Hf3C2N (space group I4/mmm), (001) surface, 13.7 Å film; WC; mean density of states in a window of roughly ±0.2 eV centred on EF: 0.163 states/eV per atom
Hf3 Zr1 (space group #187), (11-20) surface plane, 6.4 Å thick layer; DFT-PBE (remark: doubtful); mean density of states in a window of roughly ±0.2 eV centred on EF: 1.037 states/eV per atom
AgSnTeSe (space group R3m), (11-20) surface, 6.3 Å film; DFT-PBE; calculated bandgap: 0.00 eV
6H-silicon carbide, Sb_Si (site 1 of 3), doped with 16.7% antimony; SCAN; calculated electronic gap between occupied and empty levels: 0.713 eV
nisbite (nickel diantimonide), (100) surface plane, 13.1 Å thick layer; DFT (LDA); mean density of states in a window of roughly ±0.2 eV centred on EF: 0.418 states/eV per atom
In2Hf2O7 (space group C2/m), (010) surface, 4.5 Å film; DFT-PBE (remark: doubtful: it includes the strain energy of another functional's geometry); E_surf: 0.93 J/m2
Al1 In1 O3 (space group #155); PBE+D3 (remark: doubtful: it includes the strain energy of another functional's geometry); formation enthalpy: -2.23 eV atom⁻¹
L12 LaPd3 (space group #221), (111) surface plane, 4.8 Å thick layer; DFT-PBEsol; E_surf: 1.23 J/m2
Ge1 N4 Si2 (space group #160), C_N (site 4 of 4), site fraction 1/16; DFT-PBE (remark: doubtful); total magnetization of the cell: 0.375 μB; highest spin moment of any atom: 0.136 μB
Al4 As2 In1 P3 (space group #160); PET-OMat-S (machine-learned potential); K0: 71 GPa
MnS (manganese sulfide), (001) film, thickness ≈ 12 Å, Fe substituted for the outermost Mn; DFT-PBEsol; mean density of states in a window of roughly ±0.2 eV centred on EF: 0.933 states/eV per atom; spin polarization ratio near the Fermi energy: -52.31 %; highest spin moment of any atom: 3.695 μB
Cu2Sb-type manganese aluminum germanide, (100) surface plane, 9.6 Å thick layer; DFT (LDA) (remark: doubtful: it includes the strain energy of another functional's geometry); E_surf: 1.73 J/m2
Sb1 Zr1 (space group #198); DFT (r2SCAN); mean density of states in a window of roughly ±0.4 eV centred on EF: 0.411 states/eV per atom
Ba2 Ca1 O12 Sr1 Ti4 (space group #44); DFT (LDA); formation enthalpy: -3.54 eV atom⁻¹
orthorhombic zinc silicon nitride; DFT-PBEsol; density: 4.918 g/cc; avg. NN distance rNN: 1.814 angstrom; length of lattice vector a: 5.237 angstrom; length of lattice vector b: 6.235 angstrom; c lattice constant: 5.025 angstrom; average distance d_avg from Zn to the 4 nearest atoms: 2.034 angstrom [experiment: a = 5.246, b = 6.28, c = 5.022 Å (powder XRD, on the paper's own axes)]
Cl1 Cs1 I2 Sn1 (space group #123); DFT (r2SCAN); CBM effective mass: 0.09 m_0